| Crystal | Space group | System | observed | Functional | Remark | Result |
|---|---|---|---|---|---|---|
| Ba₃ZrTi₂O₉ | Amm2, No. 38 | - | - | GGA-PBE | - | CBM effective mass 0.85 m_e |
| austenite (Fe) | - | - | volume 11.89 Å³/atom (diffraction) | PBE+D2 | - | average volume per atom 9.9 Å3/atom |
| Ca₄Bi₂O | I4/mmm, No. 139 | - | - | PET-OMat-S (machine-learned potential) | - | K0 44 GPa |
| In₂AlN₃ | C2/m, No. 12 | - | - | r2SCAN+SOC | - | CBM effective mass 0.17 m_e |
| HfWCSi | R3m, No. 160 | -1% uniaxial strain along [1-100] | - | MACE-MPA-0 (machine-learned potential) | - | strain-induced change in total energy 0.919 meV/atom; uniaxial stress (tension positive) -2.111 GPa |
| PbNbCSn | P3m1, No. 156 | - | - | SCAN | - | N(E) within ~0.2 eV of EF 0.617 states/eV per atom; ⟨vF⟩ 4.304 10⁵ m/s |
| Pb₂SnTiO₆ | P4/mmm, No. 123 | at 3 GPa | - | GGA-PBEsol | - | lattice parameter a 3.988 angstrom; unit-cell parameter c 7.925 angstrom; theoretical density 8.920 g/cm³; mean NN distance 2.121 angstrom; min. Pb–1NN distance 2.756 angstrom; distance from lead to the furthest atom in its first coordination sphere 2.867 angstrom |
| FeCoNi₂ | Pmm2, No. 25 | +2.4% biaxial strain in the (100) plane, other dimensions held | - | MACE-MPA-0 (machine-learned potential) | - | strain-induced change in total energy 15.73 meV/atom; average in-plane normal stress (+ tensile, − compressive) 8.865 GPa |
| WSTe | R3m | - | - | LDA | - | calculated minimum direct band gap 1.452 eV |
| ZnSiN₂ | R3̄m, No. 166 | - | - | GGA-PBE | - | CBM effective mass 0.43 m_e |
| ordered NbSe₀.₂₅Te₁.₇₅ | Pm, No. 6 | - | - | rev-vdW-DF2 | - | theoretical density 7.085 g/cm³; mean NN distance 2.743 angstrom; lattice parameter a 6.305 angstrom; length of lattice vector b 3.630 angstrom; unit-cell parameter c 13.76 angstrom; β (conventional cell) 90.97 degrees |
| TaZr₂N₃ | I4/mmm, No. 139 | - | - | LDA | - | N(E) within ~0.2 eV of EF 0.354 states/eV per atom |
| VTiCN | P4/mmm | - | - | SevenNet-0 (machine-learned potential) | - | K0 271 GPa |
| Ge | - | - | shear modulus 56.6 GPa (diamond, isotropic polycrystal average), Young's modulus 136 GPa (diamond, isotropic polycrystal average), C11 129.2 GPa (single crystal, 273 K, high purity), C12 48 GPa (single crystal, 300 K), C44 67.7 GPa (diamond, single crystal, 300 K), Poisson's ratio 0.28 | GGA-PBE | - | isotropic shear modulus μ (Hill approximation) 43.18 GPa; Young's modulus (Voigt–Reuss–Hill average) 104.2 GPa; C11 102.3 GPa; C12 37.44 GPa; C44 52.28 GPa; ν (Hill average) 0.206 |
| Na₂H₄NiSe₂O₁₀ | P1̄, No. 2 | -1% biaxial strain in the (100) plane | - | r2SCAN0 | - | net magnetic moment μ 0.11 μB/atom |
| TaVC | P3m1, No. 156 | - | - | LDA | - | N(E) within ~0.2 eV of EF 0.437 states/eV per atom; ⟨vF⟩ 2.562 10⁵ m/s |
| Y₂InGaO₆ | R3, No. 146 | at 12 GPa | - | LAK | doubtful | harmonic average of the effective mass of holes over crystal directions 2.548 m_e |
| MnGaGe | P4/nmm, No. 129 | -1% biaxial strain in the (100) plane | unstrained MnGaGe (Cu2Sb type, P4/nmm): a = 3.963, c = 5.895 Å | GGA-PBE | - | unit-cell parameter c 5.815 angstrom; theoretical density 7.240 g/cm³; mean NN distance 2.511 angstrom; min. Ge–1NN distance 2.503 angstrom; distance from germanium to the furthest atom in its first coordination sphere 2.792 angstrom; strain perpendicular to the (100) plane 1.117 % |
| TiNaTeSe | R3m | at 8 GPa | - | GGA-PBEsol | doubtful | unit-cell parameter c 21.38 angstrom |
| CdZnTe2 | R3m | - | - | GGA-PBE | - | shear sound speed (polycrystalline) 1.755 km s⁻¹; elastic-constant Debye temperature TD 181.7 K |
| SnSi₅ | Imm2, No. 44 | at 1 GPa | - | PBE0@PBE | - | calculated minimum direct band gap 1.753 eV |
| Ba₄PbSn₅O₁₅ | P4/mmm, No. 123 | - | - | WC | doubtful: it includes the strain energy of another functional's geometry | enthalpy of formation -2.21 eV atom⁻¹ |
| CuAu-type NaBi | - | - | a = 3.46, c = 4.8 Å (powder), density 6.65 g/cm³ (X-ray) | GGA-PBEsol | - | lattice parameter a 3.364 angstrom; unit-cell parameter c 4.897 angstrom; theoretical density 6.950 g/cm³; mean NN distance 3.364 angstrom |
| ordered Ge₀.₅Si₀.₅O₂ | Cmmm, No. 65 | - | - | GGA-PBEsol | without LO-TO splitting | highest optical phonon frequency at Γ 871 1/cm |